Li8HfO6 (R-3), under 2.5 GPa pressure by LAK => mean electron mass 1.58 electron masses
HgSbO2 (R-3m) by DFT (PBE) => density of states within about 0.2 eV of the Fermi level 0.555 states/eV per atom, mean Fermi velocity 2.495 10⁵ m/s
Ta2W3C2N3 (Pm) by WC => density of states within about 0.2 eV of the Fermi level 0.192 states/eV per atom
NbNi9Zn2 (P4/mmm) by DFT (PBEsol) => net moment 0.16 μB per atom
CdZn3O4 (Cm) by DFT (PBE) => hole mass (harmonic mean over directions) 0.233 m_e
PbSrRu2O6 (Fm-3m) by BLYP => density of states within about 0.2 eV of the Fermi level 0.469 states/eV per atom, spin polarisation near the Fermi level 8.93 %, largest spin moment on one atom 1.117 μB
ZnCd3O4 (P-43m) by HSE06 hybrid DFT => computed band gap 1.21 eV [measured: ZnCd3O4 (alloy, Fm-3m): optical gap = 2.8 eV]
YLuO3 (P3m1) by DFT (PBE) => hole mass (harmonic mean over directions) 0.914 m_e